formula & symmetry & system & functional & calculated electronic band gap [eV] & experiment \\
\hline
GaAl$_3$P$_3$Sb & Cm & ε_[010] = -1%, uniaxial & HSE & 1.0 & - \\
In$_2$Al$_3$Sb$_4$As & R3m & - & HSE & 0.6 & - \\
Cd$_2$ZrO$_4$ & Pbam & fixed Ca$_2$ZrO$_4$ cell & HSE & 2.8 & - \\
Lu$_2$Cl$_3$I$_3$ & P$\bar{6}$ & fixed La$_2$Cl$_3$I$_3$ cell & DD-RSH-CAM & 4.8 & - \\
La$_2$CrMoO$_8$ & C2 & ε_[001] = +3%, uniaxial & PBEsol0 & 2.7 & - \\
scheelite-type barium molybdate & I4$_1$/a & under biaxial strain of +1.5% in the (001) plane & TPSSh & 5.1 & BaMoO4 (I41/a): optical gap = 4.43 eV (at an unstated temperature, by optical absorption, on a single crystal) \\
MoGaOI$_4$ & C2 & - & LC-ωPBE & 3.9 & - \\
Li2NaTaS4 & P-42m & +4.5% biaxial strain in the (001) plane, other dimensions held & PBEsol0 & 4.9 & - \\
GaAl3P2Sb2 & R3m & - & GGA-PBEsol & 0.0 & - \\
Al$_5$AsSb$_4$ & R3m & 6 GPa & HSE & 1.3 & - \\
CsBiIn$_2$Br$_6$ & R3 & - & HSE & 3.1 & - \\
RaAuSF & P4/nmm & - & HSE12s & 1.3 & - \\
Rb2TlInBr4 & P2/m & - & LDA & 2.5 & - \\
YAuTe$_2$ & R$\bar{3}$m & - & evGW0@r2SCAN & 2.0 & - \\
Hf$_2$TaNbGe$_2$ & Immm & - & HSE & 0.0 & - \\
Cs$_2$PtH$_6$ & Fm$\bar{3}$m & - & GGA-PBEsol & 3.8 & - \\